With DFT (r2SCAN), we obtain for MoMn2GaN (space group P4/mmm) a largest sphere-integrated spin magnetisation of 2.93 μB and a min E(other magnetic orders) − min E(altermagnetic orders) of -31 meV per magnetic atom.
With DFT (r2SCAN), we obtain for the La-Co-In compound La3Co2In7 (space group Cmmm, orthorhombic) a mean Bader atomic volume of lanthanum of 24.6 Å3, a mean Bader atomic volume of cobalt of 18.5 Å3 and a mean Bader atomic volume of indium of 27.5 Å3.
With DFT (r2SCAN), we obtain for Ti4SnC2As (space group P-6m2, hexagonal) a bulk modulus B of 161 GPa.
Calculations on Sc2GeSi (space group P2_1/m, monoclinic) with DFT (r2SCAN) yield a wavelength of the reflectance dip of 570 nm and a reflectivity at the dip of 41 %.
With DFT (r2SCAN), we obtain for the Y-Mg-Au compound Y5MgAu4 (space group P4/mmm, tetragonal) a plasma frequency ωp of 4.47 eV, a √⟨v_F²⟩ of 5.46 ×10⁵ m/s, a figure of merit ρ0λ of 14.2 ×10⁻¹⁶ Ω m², a plasma frequency along the direction where it is lowest of 4.09 eV, a Drude plasma energy (maximum over directions) of 4.65 eV and a ρλ product along the best axis of 13.3 ×10⁻¹⁶ Ω m².
With DFT (r2SCAN), we obtain for the Sr-Ni-Rh-Sn compound SrNiRhSn2 (space group P4/nmm, tetragonal) an E_form of -0.56 eV per atom.
With DFT (r2SCAN), we obtain for KB5O7(OH)2 (space group P2_1/c, monoclinic) an average volume per atom of 11.0 Å³/atom. Measurements on KB5O7(OH)2 (P21/c) find a volume of 10.90 Å³/atom (100 K, diffraction).
With r2SCAN + SOC, we obtain for the V-Ni-Ga compound VNi5Ga4 (space group P4/mmm, tetragonal) a μ_orb of V (spins ∥ c) of -0.003 μB and a V orbital moment for magnetization along the a axis of -0.004 μB.